Simulation summary

When BePbGe2P4 (I-4) (lattice fixed to that of BeCdGe2P4) is calculated with HSE06, the theoretical electronic band gap is 0.00 eV.

When Ta2TiNi (P4mm) (lattice fixed to that of Zr2TiNi) is calculated with HSEsol, the mean density of states in a window of roughly ±0.2 eV centred on EF is 0.562 states/eV per atom and the Fermi velocity averaged over the Fermi surface is 4.546 10⁵ m/s.

We ran HSE12 on CaBi2SnO6 (R3) (+1% uniaxial strain parallel to [11-20]) (remark: doubtful) and found that its theoretical minimum direct band gap is 4.839 eV, its E_strain is -9.288 meV atom⁻¹ and its axial stress under uniaxial loading (tensile positive) is -1.607 GPa.

When Na2SnZrSe4 (P2/m) is calculated with HSE06, the cell volume per atom is 25.0 Å³/atom.

We ran PBEsol on L12 MnNi3 (Pm-3m) (-1% uniaxial strain along [110]) and found that its cell volume per atom is 10.7 Å³/atom. Experimentally, unstrained MnNi3 (Pm-3m) has a volume of 11.60 Å³/atom (diffraction).

When Cd2HgMgSe4 (Pmm2) is calculated with PBEsol, the lowest zone-center optical phonon frequency (negative if imaginary) is 26.04 1/cm.

We ran r²SCAN on RhTeS2 (C2/m) and found that its mean density of states in a window of roughly ±0.4 eV centred on EF is 0.300 states/eV per atom.

We ran PBEsol on Ruddlesden-Popper Ba2ZrO4 (-4.5% (001) biaxial strain) and found that its cell volume per atom is 15.6 Å³/atom. Measurements on unstrained Ba2ZrO4 (I4/mmm) find a volume of 17.16 Å³/atom (diffraction).